{"formula": "TiSi", "sg": "Pm-3m", "xc": "SevenNet-l3i5 (machine-learned potential)", "V/N [Å³/atom]": 14.9}
{"formula": "Mg6SnSiO2", "sg": "P4/mmm", "xc": "SevenNet-l3i5 (machine-learned potential)", "V/N [Å³/atom]": 15.6}
{"formula": "DySnO", "sg": "P4/nmm", "xc": "HSE", "remark": "not the ground state", "V/N [Å³/atom]": 20.4}
{"formula": "HgZn3S3Te", "sg": "R3m", "case": "-1.6% biaxial strain parallel to (0001)", "xc": "GGA-PBEsol", "V/N [Å³/atom]": 22.1}
{"formula": "AgSnBi2Te4", "sg": "P2/m", "case": "at p = 4 GPa", "xc": "r²SCAN-L", "V/N [Å³/atom]": 29.3}
{"formula": "YCsO2", "sg": "P6_3/mmc", "xc": "r²SCAN", "V/N [Å³/atom]": 20.7}
{"formula": "CV2", "sg": "Pbcn", "case": "+1% uniaxial strain along [100]", "xc": "PET-OMAD-S (machine-learned potential)", "V/N [Å³/atom]": 10.7, "measured": "unstrained CV2 (Pbcn): volume 10.99 Å³/atom (diffraction)"}
{"formula": "In2Al2SeS3", "sg": "Cm", "case": "Cm chemical order, 60% hetero-pairs", "xc": "MACE-MPA-0 (machine-learned potential)", "V/N [Å³/atom]": 28.2}